Simulation summary

r2SCAN meta-GGA gives B2NP (P-4m2) (at 4 GPa) (remark: without LO-TO splitting) a highest zone-center phonon frequency of 935 cm⁻¹.
Experiment gives MoSe2 (bilayer, P63/mmc) a highest zone-centre phonon of 354 cm⁻¹ (few layers, 2 layers, 4 K, near-resonant Raman). HSE06+D3 predicts that 3R-molybdenum diselenide (+1.5% axial strain in the [1-100] direction) (remark: without LO-TO splitting) has a highest zone-center phonon frequency of 369 cm⁻¹.
r²SCAN+D3(BJ)-ATM gives Li2LaGaO4 (I-42m, #121) (remark: without LO-TO splitting) a highest zone-center phonon frequency of 632 cm⁻¹.
PET-MAD-S 1.6 (machine-learned potential) predicts that lutetium tantalate (LuTaO4) (P2/c, #13) (+1.6% axial strain in the [010] direction) (remark: without LO-TO splitting) has a highest zone-center phonon frequency of 790 cm⁻¹.
PET-OMat-S (machine-learned potential) gives Ni2CuSn (I4/mmm, #139) (remark: without LO-TO splitting) a highest zone-center phonon frequency of 236 cm⁻¹.
DFT (PBEsol) predicts that Hf3Si2 (P4/mbm, #127) (-1% (110) biaxial strain) (remark: without LO-TO splitting) has a highest zone-center phonon frequency of 432 cm⁻¹.
r2SCAN meta-GGA gives CuYIn (P6_3/mmc, #194) (remark: without LO-TO splitting) a highest zone-center phonon frequency of 191 cm⁻¹.
r2SCAN meta-GGA predicts that CdHgS2 (Pmc2_1, #26) (remark: without LO-TO splitting) has a highest zone-center phonon frequency of 291 cm⁻¹.
HSE06 hybrid DFT gives Ba2CuAuO4 (P4/mmm) (remark: without LO-TO splitting) a highest zone-center phonon frequency of 614 cm⁻¹.
MACE-MPA-0 (machine-learned potential) gives MgHgTh2N4 (Pmm2) (remark: without LO-TO splitting) a highest zone-center phonon frequency of 512 cm⁻¹.
HSE06 hybrid DFT gives LiNaSO4 (I-4) (remark: without LO-TO splitting) a highest zone-center phonon frequency of 1124 cm⁻¹.
rVV10 gives Si2Se3 (R-3m) (on the lattice of Ge2Se3) (remark: without LO-TO splitting) a highest zone-center phonon frequency of 340 cm⁻¹.
MACE-MPA-0 (machine-learned potential) predicts that Sr2PbSnO6 (P2_1/c, #14) (remark: without LO-TO splitting) has a highest zone-center phonon frequency of 633 cm⁻¹.
MACE-MPA-0+D3(BJ) (machine-learned potential) gives BeHg2O3 (Imm2, #44) (remark: without LO-TO splitting) a highest zone-center phonon frequency of 695 cm⁻¹.
As measured, unstrained InP (zinc blende (B3), F-43m) has a highest zone-centre phonon of 306.9 cm⁻¹ (confocal micro-Raman). DFT (PBEsol) predicts that zinc-blende InP (F-43m) (+3.6% shear strain between [110] and [001]) (remark: without LO-TO splitting) has a highest zone-center phonon frequency of 299 cm⁻¹.
PET-MAD-S 1.6+D3(BJ) (machine-learned potential) gives InGaTe3 (Cmc2_1, #36) (+1.5% axial strain in the [100] direction) (remark: without LO-TO splitting) a highest zone-center phonon frequency of 228 cm⁻¹.